Au3Y (space group Pmmn, orthorhombic) | MS2 | lattice constant a 4.973 Å | lattice constant b 6.072 Å | lattice constant c 5.096 Å
Rb3Nb2AsSe11 (space group Cc) | optB86b-vdW | lattice constant a 15.037 Å | lattice constant b 13.241 Å | lattice constant c 9.998 Å | cell angle β 99.32 degrees
NaI (space group Fm-3m) | rev-vdW-DF2 | lattice constant a 6.442 Å; vs experiment: a = 6.46 Å (300 K)
half-Heusler HfCoSb (space group F-43m) | vdW-DF-cx | lattice constant a 5.999 Å; vs experiment: a = 6.038 Å
SbAs (space group R3m) | DFT (LDA) | lattice constant a 4.030 Å | lattice constant c 10.436 Å; vs experiment: a = 4.066, c = 10.889 Å (single crystal, 295 K, single-crystal X-ray diffraction)
K2EuGeSe5 (space group P21/c) | r2SCANh | lattice constant a 11.827 Å | lattice constant b 10.015 Å | lattice constant c 8.922 Å | cell angle β 91.13 degrees
Rh2Si (space group Pnma) | BEEF-vdW | lattice constant a 5.528 Å | lattice constant b 3.966 Å | lattice constant c 7.423 Å; vs experiment: a = 5.41, b = 3.93, c = 7.38 Å (X-ray diffraction, on the paper's own axes)
FeCr2O4 (space group Fd-3m) | B3LYP | lattice constant a 8.439 Å; vs experiment: a = 8.37 Å (H1_1 (spinel type), diffraction)
cubic W2ZrO8 (space group P213, cubic) | vdW-DF3-opt2 | lattice constant a 9.232 Å; vs experiment: a = 9.159 Å (cubic)
As2O5 (space group P212121) | LAK | lattice constant a 4.663 Å | lattice constant b 8.483 Å | lattice constant c 8.750 Å; vs experiment: a = 4.626, b = 8.449, c = 8.646 Å (diffraction, on the paper's own axes)
NdPO4 (space group P21/c, monoclinic) | r2SCAN+D3 | lattice constant a 6.395 Å | lattice constant b 6.960 Å | lattice constant c 8.132 Å | cell angle β 126.33 degrees; vs experiment: b = 6.956 Å (powder X-ray diffraction, on the paper's own axes)
half-Heusler CoZrSb | B3LYP | lattice constant a 6.112 Å; vs experiment: a = 6.068 Å (MgAgAs type (half-Heusler))